DFT results

| Formula | Space group | Case | Theory | Remark | Volume [Å³/atom] | measured |
|---|---|---|---|---|---|---|
| NaLaRu$_2$O$_6$ | I$\bar{4}$2m, No. 121 | - | GGA-PBE | - | 12 | - |
| ordered CdSe$_{0.5}$Te$_{0.5}$ | P3m1, No. 156 | - | DFT-LDA | - | 30 | - |
| rocksalt NbN | - | - | GGA-PBEsol | - | 10 | volume = 10.57 Å³/atom (diffraction) |
| Mo3TaS6Se2 | P3m1 | -1.5% biaxial strain in the (0001) plane | PBE+D3(BJ) | - | 18 | - |
| In$_3$CuSn | Cm, No. 8 | - | GGA-PBEsol | - | 23 | - |
| beta-quartz-type BeF$_2$ | - | - | GGA-PBEsol | - | 12 | volume = 12.43 Å³/atom (diffraction) |
| NbPt$_3$S$_6$Se$_2$ | P2/m, No. 10 | (100) biaxial strain, ε = -2% | PBE+D3(BJ) | - | 18 | - |
| AlCl3 | C2/m | -2.25% biaxial strain parallel to (001) | PET-MAD-S 1.6+D3(BJ) (machine-learned potential) | - | 21 | unstrained AlCl3 (C2/m): volume = 22.09 Å³/atom (diffraction) |
| RbCaHfNbO$_6$ | F$\bar{4}$3m, No. 216 | - | MACE-MPA-0 (machine-learned potential) | - | 14 | - |
| MnZnO$_2$ | P3m1, No. 156 | +0.8% axial strain in the [1$\bar{1}$00] direction | MACE-MPA-0 (machine-learned potential) | not the ground state | 13 | - |
| AgInBi$_2$ | Immm, No. 71 | (001) biaxial strain, ε = -1% | GGA-PBE | - | 29 | - |
| Pb$_4$SnSe$_4$Te | R3m, No. 160 | (0001) biaxial strain, ε = -2.25% | GFN1-xTB (tight binding) | - | 26 | - |